Simulation summary

potassium lanthanum sulfide (R-3m) by r2SCAN+rVV10 -> mean atomic volume 28.7 A^3/atom [experimental value: volume = 28.79 Å³/atom (300 K, diffraction)]
BCo$_{2}$Ni$_{2}$ (Ibam) by r2SCAN -> mean atomic volume 9.6 A^3/atom
CsLiCd3Te4 (C222) by r2SCAN+rVV10 -> mean atomic volume 34.1 A^3/atom
β-manganese gallium sulfide by r2SCAN -> mean atomic volume 21.8 A^3/atom [experimental value: MnGa2S4 (C2/c): volume = 20.77 Å³/atom (diffraction)]
Lu2Hf5O13 (P1) by HSE06 -> mean atomic volume 11.7 A^3/atom
LiMgAlH6 (R3) by r2SCAN -> mean atomic volume 9.3 A^3/atom
orthorhombic plumbous chloride by HSEsol -> mean atomic volume 25.8 A^3/atom [experimental value: volume = 25.91 Å³/atom (diffraction)]
AsLi$_{3}$Se$_{4}$ (I-42m) by r2SCAN -> mean atomic volume 23.9 A^3/atom
CoP$_{2}$V (P-3m1), spin-unpolarized by r2SCAN -> mean atomic volume 12.6 A^3/atom
B$_{2}$CaCdO$_{5}$ (P2$_{1}$/c) by r2SCANh -> mean atomic volume 11.8 A^3/atom
B$_{4}$TcTh (Cmmm) by r2SCAN -> mean atomic volume 11.1 A^3/atom
MgO$_{5}$Sn$_{2}$ (Cm) by r2SCAN+rVV10 -> mean atomic volume 12.8 A^3/atom
Li4CoTiO6 (C2) by r2SCAN+U -> mean atomic volume 8.4 A^3/atom
Fe$_{3}$O$_{6}$V (C2) by r2SCAN+U -> mean atomic volume 10.9 A^3/atom
INaO$_{6}$Ra$_{2}$ (Fm-3m) by HSE06 -> mean atomic volume 15.3 A^3/atom
AsCa$_{2}$Cl$_{5}$Mn$_{2}$ (R-3m) by r2SCAN+U+rVV10 -> mean atomic volume 24.8 A^3/atom
Ag$_{2}$BaSe$_{4}$Sn (I222) by r2SCAN+rVV10 -> mean atomic volume 27.8 A^3/atom [experimental value: volume = 27.81 Å³/atom (298 K, diffraction)]
F$_{10}$Mn$_{3}$Pd$_{2}$ (P4$_{2}$/mnm) by r2SCAN+U -> mean atomic volume 13.5 A^3/atom
B$_{2}$BeC$_{2}$ (P6$_{3}$/mmc), spin-unpolarized by PBE -> mean atomic volume 7.9 A^3/atom
Ni2VAl (Fm-3m) by r2SCAN -> mean atomic volume 11.9 A^3/atom
Cr3OsO6(OH)2 (C2/m) by r2SCAN -> mean atomic volume 8.9 A^3/atom
Li4In3I13 (P-43m) by PBE -> mean atomic volume 87.2 A^3/atom
FeGaS$_{3}$ (Cmc2$_{1}$) by r2SCAN+rVV10 -> mean atomic volume 20.9 A^3/atom
YbLu2Te4 (Cm) by r2SCAN+rVV10 -> mean atomic volume 31.9 A^3/atom
GeLaPt (P-6m2) by r2SCAN -> mean atomic volume 23.0 A^3/atom
CrCsF$_{4}$ (P4/mmm) by r2SCAN+U -> mean atomic volume 16.5 A^3/atom [experimental value: CrCsF4 (P-62m): volume = 17.28 Å³/atom (293 K, diffraction)]
Ba$_{2}$O$_{9}$RaTh$_{3}$ (P-3m1) by HSE06 -> mean atomic volume 19.1 A^3/atom
Mn$_{15}$O$_{16}$Pb (I-42m) by r2SCAN+U -> mean atomic volume 13.6 A^3/atom
La$_{2}$SSn (R-3m) by PBE -> mean atomic volume 30.4 A^3/atom
BrNbSe (R3m) by r2SCAN+rVV10 -> mean atomic volume 23.7 A^3/atom
Nb$_{2}$Os$_{4}$Si$_{3}$ (Ima2) by PBE -> mean atomic volume 14.7 A^3/atom
Ba$_{3}$ClInS$_{4}$ (I4/mcm) by PBE -> mean atomic volume 28.8 A^3/atom [experimental value: volume = 27.93 Å³/atom (296 K, diffraction)]